Computed values

r2SCAN+D4, with independent particles predicts that Hf4AsN4Br2 (R3m) has an optical constant k of the film at 248 nm of 1.43 and a n_film(248 nm) of 2.82.
HSE06+D3 gives monoclinic tellurium dioxide (P2₁/c) a mean atomic volume of 15.1 Å³/atom. Measurements on TeO2 (P41212) find a volume of 14.66 Å³/atom (diffraction).
r²SCAN gives CeHfSbO6 (P312) a Debye average elastic wave velocity (vm) of 3.22 km/s, a fastest elastic wave speed in any crystal direction of 6.33 km/s, a lowest elastic wave velocity along any direction of 2.55 km/s, an acoustic impedance Z (polycrystal) of 39.2 MRayl and a minimum lattice thermal conductivity at 300 K (Cahill model) of 0.96 W/(m K).
HSE06+D3 predicts that hexagonal barium ditelluride (P6₃/mmc) has a net magnetization of 0.00 μB per atom.
r2SCAN+DMFT at 600 K with a fixed double counting, paramagnetic, with an assumed rate for phonons gives tetragonal Mn₃Fe₂As₂S (I4/mmm) (double counting: fixed, bands: r2scan, kelvin: 600) a ρ_DMFT(600 K) of 257 μΩ·cm and a S(600 K) from paramagnetic DMFT of -16 μV K⁻¹.
r²SCAN gives monoclinic Pt₈Zn₃Si₅ (Pm) a mean atomic volume of 15.2 Å³/atom.
r²SCAN gives tetragonal ordered ScGa₀.₅Al₂.₅ (P4/mmm) a formation energy of -0.49 eV atom⁻¹.
r2SCAN+rVV10, without spin-orbit coupling, at 300 K predicts that cubic WSBr (F-43m) has an electron DOS mass of 1.69 m0 and a m*_DOS,h of 20.19 m0.
r²SCAN gives rhombohedral Sn₃As₄ (R-3) a mean atomic volume of 23.2 Å³/atom.
r²SCAN gives hexagonal LaCu₃Au₂ (P6/mmm) a net magnetization of 0.00 μB per atom.
r²SCAN predicts that orthorhombic diniobium nitride (Pnnm) has a formation energy of -1.02 eV atom⁻¹. In the lab, Nb2N (phase not stated) shows a formation enthalpy of -252.7 kJ/mol (298 K).
GGA-PBEsol gives trigonal BaSr₂Hf₆N₉ (P-31m) a shear elastic modulus of 133 GPa and a Young's modulus (Y) of 322 GPa.
GGA-PBEsol predicts that trigonal diniobium carbide (P-3m1) has a net magnetization of 0.00 μB per atom.
r²SCAN gives hexagonal Y₄Be₄Al₃Si (P-6m2) a ρ(300 K) for 8 nm × 8 nm wire from r2SCAN of 53.7 μΩ·cm.
G0W0 with spin-orbit coupling gives tetragonal ZnIn₂SnP₄ (I-42m) a theoretical energy band gap of 1.50 eV.
Meep, on r2SCAN+D4 gives rhombohedral Hf₂Al₄C₅ (R-3m) a 248 nm extinction ratio as a wire-grid polarizer of 40.6 dB and a WGP transmittance at 248 nm of 37 %.
HSE06 predicts that monoclinic ScTiO₂(BO₃) (Cc) has a theoretical min. direct gap of 4.36 eV, a crystallographic density Dx of 3.77 g/cm3 and a signed distance to the hull of all other phases (positive above) of 42 meV/atom.
r²SCAN predicts that K2Se3 (Aea2) has a clamped-ion permittivity ε∞ computed with the r2SCAN functional of 5.34.
r²SCAN gives monoclinic MnFeSi₂ (P2₁) a mean atomic volume of 11.3 Å³/atom.
Boltzmann equation in PET-OMat, on a structure that the potential relaxed and DFT didn't predicts that Cu2MnS2 (C2) (temperature: 300) (remark: without scattering by spins) has a lattice contribution to the thermal conductivity along b at 300 K (Boltzmann transport, ML interatomic potential) of 1.21 W/(m K) and a lattice thermal conductivity along the c axis at 300 K (BTE, MLIP) of 0.84 W/(m K).
r²SCAN gives trigonal silicon carbide (P-3m1) a mean atomic volume of 10.7 Å³/atom. Experimentally, SiC (R3m) has a volume of 10.33 Å³/atom (diffraction).
r²SCAN predicts that hexagonal MgAl₂ (P6₃/mmc) has an Allen–Dynes logarithmic average frequency of 21.1 meV, a London magnetic penetration depth of the defect-free crystal from r2SCAN of 34 nm, a ξ0 (clean limit, r2SCAN) of 3151 nm and a λep⟨(ħω)²⟩ with the r²SCAN functional of 265 meV².
r²SCAN gives tetragonal NH₄WO₃ (P-4m2) a bulk modulus B of 221 GPa.
r2SCAN+U predicts that 9R-barium manganite (R-3m) has a formation energy of -2.54 eV atom⁻¹.
r2SCAN, with HSE06's ε∞ gives orthorhombic GdAgTi₂O₆ (Cmc2₁) an εs of 49.1.
r2SCAN+rVV10 gives the (201) surface of GeTe3 (P4/mmm) (remark: perhaps lowered by a distortion) an E_surf of 0.26 J/m².
PBEsol, with the gap widened to HSE06's gives monoclinic CdBe₅Se₆ (Cm) (carriers: holes) a high-frequency dielectric constant with the band gap corrected to the HSE06 value of 5.7 and a total (electronic + ionic) dielectric constant with the gap shifted to that of HSE06 of 8.0.
r²SCAN gives ZnGa4Se5 (P-3m1) a clamped-ion permittivity ε∞ computed with the r2SCAN functional of 7.00.
r²SCAN gives orthorhombic CsPt₁₀As₃ (Amm2) a room-temperature resistivity of 45.8 μΩ·cm.
MPB, on r2SCAN+rVV10 with the gap of HSE06 gives W6B2Se6S9 (P31m) a smallest centre-to-centre separation of a waveguide pair at λ = 1550 nm of 1014 nm.
r2SCAN+U predicts that Li5V3O8 (C2/m) has a net magnetization of 0.00 μB per atom.
r²SCAN predicts that cubic RuPdAs₆ (Pn-3) has a direction-averaged CLTE at 300 K (full QHA with r2SCAN) of 7.7 10⁻⁶/K and a percentage of the positive CTE contribution offset by negative-Grüneisen modes at 300 K (r2SCAN) of 0.00 %.